RbGeSbO5 (No. 33)
functional: DFT-r2SCAN
atomic volume: 15 Å³/atom
experiment: volume 15.07 Å³/atom (diffraction)

CuAl3Sb2Te2 (No. 26)
functional: DFT-r2SCAN
atomic volume: 28 Å³/atom

La2O2(O2) (Immm)
functional: r2SCAN+rVV10
atomic volume: 16 Å³/atom

Cu3Ge5P6 (I-43m)
functional: r2SCAN+rVV10
atomic volume: 18 Å³/atom

Y2InSi2 (No. 127)
functional: revTPSS
atomic volume: 21 Å³/atom

BaAu2SiS4 (No. 23)
functional: DFT-r2SCAN
atomic volume: 25 Å³/atom

BaCd2As2 (No. 139)
functional: HSE06+D3
atomic volume: 25 Å³/atom

Ca3Ni2Ga3 (No. 63)
functional: DFT-r2SCAN
atomic volume: 21 Å³/atom